Nb4B2SnAs in P-6m2, Mo substituting for Nb (site 1 of 2), 1 in 16 | HSEsol | average DOS within approximately ±0.4 eV of the Fermi level 0.261 states/eV per atom
ordered CoAs0.25Sb0.75 in Pmm2, No. 25 | r2SCAN | average DOS within approximately ±0.4 eV of the Fermi level 0.634 states/eV per atom
RuRhTe4 in P2_1/c, No. 14 | PBEsol | average DOS within approximately ±0.4 eV of the Fermi level 0.522 states/eV per atom
Ca2RuRh3Si4 in P-4m2, No. 115, substitutional iridium on the rhodium site (Ir(Rh)) (site 2 of 3), 1 in every 12 substituted | HSE06 | average DOS within approximately ±0.4 eV of the Fermi level 0.277 states/eV per atom
PbNbO3 in Pm-3m, No. 221 | r2SCAN | average DOS within approximately ±0.4 eV of the Fermi level 0.356 states/eV per atom
NiAgCu6 in Pm, No. 6, neutral boron interstitial defect (B(i)), 32 atoms/cell | HSE06 | average DOS within approximately ±0.4 eV of the Fermi level 0.251 states/eV per atom
MnW3Fe2B4 in Amm2, No. 38 | PBEsol+SOC | average DOS within approximately ±0.4 eV of the Fermi level 0.613 states/eV per atom | largest on-site spin moment 1.862 μB | highest atom-resolved orbital moment mL in absolute value 0.075 μB | ΔH_mix relative to Mn2FeB2 (P4/mbm) and W2FeB2 (P4/mbm) 6.305 meV/atom
Ba2PtPd3Ga4 in C222, No. 21 | r2SCAN | average DOS within approximately ±0.4 eV of the Fermi level 0.504 states/eV per atom
HfTi4NbN6 in P4mm, Zr substituting for Hf, 1 in 4 | HSE06 | average DOS within approximately ±0.4 eV of the Fermi level 0.316 states/eV per atom
K3Ta2PbO9 in P-3m1, Ba substituting for K (site 1 of 2), 1 in 6 | HSE06 | average DOS within approximately ±0.4 eV of the Fermi level 0.328 states/eV per atom
AISe in R-3m, No. 166, substitutional bismuth on the selenium site (Bi(Se)), Bi doping level: 7.14% | PBEsol | average DOS within approximately ±0.4 eV of the Fermi level 0.357 states/eV per atom
Ti3Au4 in I4/mmm, No. 139 | HSE06 | average DOS within approximately ±0.4 eV of the Fermi level 0.344 states/eV per atom | spin polarization near EF 3.02 % | largest on-site spin moment 0.602 μB
Mo3B2 in P4/mbm, No. 127, substitutional lanthanum on the molybdenum site (La(Mo)) (12-fold site), 1 in every 18 substituted | r2SCAN | average DOS within approximately ±0.4 eV of the Fermi level 0.551 states/eV per atom
Ta7Mo5 in Cmmm, No. 65, substitutional scandium on the tantalum site (Sc(Ta)) (next to 8 Ta), 1 in every 14 substituted | PBEsol | average DOS within approximately ±0.4 eV of the Fermi level 0.860 states/eV per atom
CaMgScIn in F-43m, No. 216 | r2SCAN | average DOS within approximately ±0.4 eV of the Fermi level 0.612 states/eV per atom
MgScCu4 in F-43m, No. 216, substitutional silver on the magnesium site (Ag(Mg)), Ag doping level: 25% | r2SCAN | average DOS within approximately ±0.4 eV of the Fermi level 0.493 states/eV per atom
Y4Pd3Cu in Pmm2, No. 25, substitutional lanthanum on the yttrium site (La(Y)) (next to 7 Pd), 1 in every 16 substituted | HSE06 | average DOS within approximately ±0.4 eV of the Fermi level 0.538 states/eV per atom
D019 MoCo3 in P6_3/mmc, No. 194, substitutional rhenium on the molybdenum site (Re(Mo)), 1 in every 6 substituted | r2SCAN | average DOS within approximately ±0.4 eV of the Fermi level 0.734 states/eV per atom | spin polarization near EF 12.02 % | total magnetic moment per cell 10.66 μB | largest on-site spin moment 0.750 μB
WMoCrC3 in P-6, No. 174 | r2SCAN+rVV10 | average DOS within approximately ±0.4 eV of the Fermi level 0.244 states/eV per atom
Sr3ScTi2O9 in P-3m1, No. 164, neutral strontium vacancy defect (Vac(Sr)) (site 2 of 2), 30 atoms/cell | PBEsol | average DOS within approximately ±0.4 eV of the Fermi level 0.601 states/eV per atom
ScZrCoGe2 in C2/m, No. 12 | HISS | average DOS within approximately ±0.4 eV of the Fermi level 0.260 states/eV per atom
BaPdGeSi2 in I4mm, No. 107, neutral palladium-on-silicon antisite defect (Pd(Si)), 45 atoms/cell | r2SCAN+SOC | average DOS within approximately ±0.4 eV of the Fermi level 0.337 states/eV per atom
Cr2MoVO6 in R3, No. 146, substitutional gold on the chromium site (Au(Cr)) (site 2 of 2), 1 in every 8 substituted | r2SCAN | average DOS within approximately ±0.4 eV of the Fermi level 0.239 states/eV per atom | spin polarization near EF -99.81 % | total magnetic moment per cell 3 μB | largest on-site spin moment 2.613 μB
2H-niobium(IV) selenide, substitutional phosphorus on the selenium site (P(Se)), 1 in every 36 substituted | BEEF-vdW (remark: doubtful: the cells may differ in a second way, such as a distortion that only some of them made, so their differences needn't come from the stated change) | average DOS within approximately ±0.4 eV of the Fermi level 0.626 states/eV per atom
Zr7P4 in P-1 | WC | average DOS within approximately ±0.4 eV of the Fermi level 0.697 states/eV per atom
Ta2AlC MAX phase in P6_3/mmc, No. 194, substitutional antimony on the aluminum site (Sb(Al)), 1 in every 8 substituted | N12 | average DOS within approximately ±0.4 eV of the Fermi level 0.363 states/eV per atom
La2Zn2Al3 in P2_1/m, No. 11, neutral lanthanum vacancy defect (Vac(La)) (12-fold site), 28 atoms/cell | OFR2 | average DOS within approximately ±0.4 eV of the Fermi level 0.645 states/eV per atom
Mo2VSe6 in Cm, neutral Mo vacancy (site 2 of 2), 27-atom cell | rVV10 | average DOS within approximately ±0.4 eV of the Fermi level 0.476 states/eV per atom | total magnetic moment per cell 0.000 μB | largest on-site spin moment 0.000 μB
RhAg7 in Fm-3m, No. 225 | LDA | average DOS within approximately ±0.4 eV of the Fermi level 0.491 states/eV per atom
SrPd6In6 in C2/m, No. 12 | HSE06 | average DOS within approximately ±0.4 eV of the Fermi level 0.410 states/eV per atom
Co3Si in P6_3/mmc, No. 194, substitutional lithium on the silicon site (Li(Si)), Li doping level: 16.7% | r2SCAN (remark: doubtful: the cells may be in different spin or electronic states, so their differences needn't come from the stated change) | average DOS within approximately ±0.4 eV of the Fermi level 0.930 states/eV per atom | total magnetic moment per cell 25.61 μB
Mn3SnC in Cmcm | r2SCAN | average DOS within approximately ±0.4 eV of the Fermi level 0.485 states/eV per atom | spin polarization near EF -25.23 % | largest on-site spin moment 3.259 μB; vs lab value: Mn3SnC (Pm-3m): ordered moment = 2.3 μB (for Mn, give or take 0.1, the larger of two different Mn moments, at 6 K, by neutron diffraction, on a powder)